Formula  Space group  Case  Method  Remark  Result  measured
rhombohedral AgTaO₃  R3c  -  PBE  -  mean atomic volume 12.5 A^3/atom  volume 12.10 Å³/atom (diffraction)
BaPO3  P21/c  +3% uniaxial strain along [100]  HSE06@PBE  -  theoretical bandgap energy 6.55 eV  -
ScTaPd₆  P4/mmm  +3% uniaxial strain along [001]  PBEsol  -  a-axis length 3.888 angstrom; lattice parameter c 8.098 angstrom; ρ 11.72 g/cm^3; mean nearest-neighbour distance 2.749 angstrom; shortest Sc nearest-neighbour distance 2.749 angstrom; maximum distance from Sc to its first-shell neighbors 2.853 angstrom  -
Zr3Sn3N8  R-3m  -  PET-OMat-S (machine-learned potential)  -  mean atomic volume 13.8 A^3/atom  -
NaBe₃NiF₉  P-6c2  -  PBE+U  -  theoretical E_CBM − E_VBM over the mesh k-points only (may exceed the true E_g, taken as 0 if below 0.1 eV) 6.28 eV  -
VCo₂Si₆  P-3m1  -  PBE  -  ρ 4.548 g/cm^3; mean nearest-neighbour distance 2.319 angstrom; a-axis length 3.651 angstrom; lattice parameter c 10.67 angstrom; V-site bond length averaged over the 8 nearest neighbours 2.592 angstrom  -
BN  Fmm2  -  non-SCC DFTB+LJ (tight binding)  doubtful: it includes the strain energy of another functional's geometry  energy per atom referenced to the P63/mmc structure 3.22 meV/atom  -
cubic ScN  -  -  PBE  -  compression modulus 199 GPa  bulk modulus 221 GPa (powder, synchrotron XRD in a diamond anvil cell to 53.9 GPa)
ordered BaZr₀.₅Ti₀.₅O₃  P4/mmm  at 8 GPa  PBE  -  a-axis length 5.735 angstrom; lattice parameter c 4.089 angstrom; ρ 6.294 g/cm^3; mean nearest-neighbour distance 2.169 angstrom; shortest Ti nearest-neighbour distance 1.964 angstrom; maximum distance from Ti to its first-shell neighbors 2.045 angstrom  -
21R-SiC  R3m  -1.6% biaxial strain in the (0001) plane  PBEsol  -  a-axis length 3.031 angstrom; lattice parameter c 53.08 angstrom; ρ 3.310 g/cm^3; mean nearest-neighbour distance 1.864 angstrom; shortest C nearest-neighbour distance 1.863 angstrom; maximum distance from C to its first-shell neighbors 1.890 angstrom  unstrained SiC (21R, R3m): a = 3.08, c = 52.89 Å; unstrained SiC (α (hexagonal), P63mc): density 3.217 g/cm³
AuAg2In  Fm-3m  at 12 GPa  WC  -  DOS near E_F (about ±0.2 eV) 0.241 states/eV per atom; ⟨v_F⟩ 14.47 10⁵ m/s  -
LiGeH₃O₃  Pna2₁  -  PBE+D3(BJ)  -  ρ 2.702 g/cm^3; mean nearest-neighbour distance 1.410 angstrom; a-axis length 10.75 angstrom; cell length b 5.884 angstrom; lattice parameter c 5.077 angstrom; average distance from the Ge site to the atoms in its nearest-neighbour shell 1.521 angstrom  -
SbGaSeTe2  R3m  -  PBE+D3(BJ)  -  a-axis length 4.052 angstrom; lattice parameter c 28.50 angstrom; ρ 6.460 g/cm^3; mean nearest-neighbour distance 2.845 angstrom  -
ordered CdS₀.₅Te₀.₅  P-4m2  -  PBE  -  ρ 5.154 g/cm^3; mean nearest-neighbour distance 2.672 angstrom; a-axis length 4.447 angstrom; lattice parameter c 6.263 angstrom; average distance from the Cd site to the atoms in its nearest-neighbour shell 2.619 angstrom  -
Ge3Si3N8  Pm  +0.8% biaxial strain in the (010) plane  PBEsol  -  maximum distance from Ge to its first-shell neighbors 1.864 angstrom; perpendicular strain ε_⊥ along the (010) normal -0.340 %  -
Ti₄Nb₃Al₉  P4/mmm  -3% biaxial strain in the (001) plane, other dimensions held  PBEsol  doubtful  strain energy per atom 30.40 meV/atom  -